Sc2InGaO6 (R3) / MACE-MPA-0+D3(BJ) (machine-learned potential) / bulk elastic modulus 169 GPa
BeGeS3 (#160), (0001) in-plane biaxial strain of -0.8% / PBE+D3(BJ) / mean atomic volume 18.3 Å³/atom
A15 V3Al, same cell size and shape as V3Ga / PBE / spin polarisation of the electronic states near the Fermi level -0.59 % / largest local magnetic moment (spin contribution) 0.271 μB
Hf8C5 (R-3m), -1% biaxial strain in the (0001) plane / r2SCAN / D(E) averaged from about 0.4 eV below to about 0.4 eV above E_F 0.379 states/eV per atom / strain energy 4.202 meV/atom / mean in-plane stress σ_∥ (positive = tensile) -4.436 GPa
L12 TiPd3 / PBEsol (remark: doubtful) / D(E) averaged from about 0.2 eV below to about 0.2 eV above E_F 0.315 states/eV per atom
Pt6GeSi2 (P-6), +3% biaxial strain in the (0001) plane, other dimensions held / rSCAN / D(E) averaged from about 0.2 eV below to about 0.2 eV above E_F 0.199 states/eV per atom
Bi2Ga2As3Br3, two-dimensional crystal, same cell size and shape as Bi2In2As3Br3 / r²SCAN+rVV10 (remark: doubtful) / electron affinity (EA) 5.06 eV
AlB2-type zirconium diboride (#191) / PBEsol / mean atomic volume 10.1 Å³/atom; vs measured: volume 10.18 Å³/atom (diffraction)
cubic perovskite caesium lead iodide / PBE / calculated bandgap energy 1.28 eV
MgZnAl4O8 (magnesium zinc aluminum oxide) (#8), (001) in-plane biaxial strain of -1.5% / r2SCAN / largest Al–ligand distance in the first coordination shell 2.038 Å / lattice strain Δd/d_0 of the (001) planes 1.604 %
Fe2RuNi intermetallic (#10) / SCAN / total magnetic moment per atom 1.62 Bohr magnetons per atom
MgCoO2 (magnesium cobalt oxide) (#166) / PET-OMat-S (machine-learned potential) (remark: without LO-TO splitting) / maximum zone-center phonon frequency (no LO-TO splitting) 542 1/cm
tetragonal silver(I) iodide (#129), (001) in-plane biaxial strain of +3% / PBE+D3 (remark: without LO-TO splitting) / maximum zone-center phonon frequency (no LO-TO splitting) 113 1/cm; vs measured: AgI (P63mc): highest zone-centre phonon 112 cm⁻¹ (nanostructure, Raman scattering)
YMnC (yttrium manganese carbide) (#129) / PBEsol (remark: without LO-TO splitting) / maximum zone-center phonon frequency (no LO-TO splitting) 564 1/cm
Fe5B2P (I4/mcm) / LDA / calculated bandgap energy 0.00 eV
Mo3SnTe8 (molybdenum tin telluride), two-dimensional crystal / PBE+D3(BJ) (remark: doubtful) / E_vac − E_F 4.53 eV
LiYCu4 intermetallic (#216), -0.75% [110] uniaxial strain / r2SCAN / D(E) averaged from about 0.2 eV below to about 0.2 eV above E_F 0.589 states/eV per atom
PdNiSi2 (palladium nickel silicide) (#11) / r2SCAN (remark: doubtful: it includes the strain energy of another functional's geometry) / enthalpy of formation -0.47 eV per atom
TiAl2 (Cmmm), -1.5% biaxial strain in the (001) plane / PET-OMat-S (machine-learned potential) / strain energy 4.662 meV/atom / mean in-plane stress σ_∥ (positive = tensile) -3.196 GPa
BaPbTi2O6 (barium lead titanium oxide) (#25), (001) in-plane biaxial strain of +3% / PBEsol (remark: doubtful) / CBM effective mass 0.70 m₀
rock-salt cadmium(II) sulfide / HSEsol / calculated lowest direct band-gap energy E_dir 2.829 eV; vs measured: CdS (wurtzite, P63mc): band gap 2.5 eV
Cd3PAs (#67) / PBEsol / enthalpy of formation 0.14 eV per atom
Ba2CoB2O6 (#12) / r2SCAN / total magnetic moment per atom 0.00 Bohr magnetons per atom
ZnHgSeTe (P3m1) / PBE (remark: doubtful) / G_Hill 14.46 GPa / Hill-averaged Young's modulus 38.78 GPa / elastic stiffness c11 56.15 GPa / elastic stiffness c12 33.76 GPa / elastic stiffness c13 26.96 GPa / elastic stiffness c33 81.91 GPa
ScGaS3 (scandium gallium sulfide) (#156), pressure: 1.5 GPa / HSEsol / calculated bandgap energy 2.37 eV
C15 CaPd2 (#227) / SevenNet-l3i5 (machine-learned potential) (remark: without LO-TO splitting) / maximum zone-center phonon frequency (no LO-TO splitting) 235 1/cm
wurtzite InP (P63mc) / rSCAN / calculated lowest direct band-gap energy E_dir 1.079 eV; vs measured: InP (P63mc): band gap 1.42 eV (nanostructure, 300 K, photoluminescence)
Ti3TaO8 (P2/m) / LDA (remark: doubtful) / D(E) averaged from about 0.4 eV below to about 0.4 eV above E_F 0.374 states/eV per atom / spin polarisation of the electronic states near the Fermi level 20.33 %
tin(II) sulfide (SnS), two-dimensional crystal / PBEsol / calculated bandgap energy 1.28 eV
AlB4Sb5 (#160) / PET-MAD-S 1.6 (machine-learned potential) / mean atomic volume 20.0 Å³/atom
gallium(II) selenide (GaSe), two-dimensional crystal, uniaxial ΔL/L_0 = -3% along the in-plane direction orthogonal to a shortest lattice vector / HSE06@PBE / calculated lowest direct band-gap energy E_dir 2.929 eV
Ga2AlN3 (R3), -1.2% biaxial strain in the (0001) plane / PBE / mean atomic volume 11.2 Å³/atom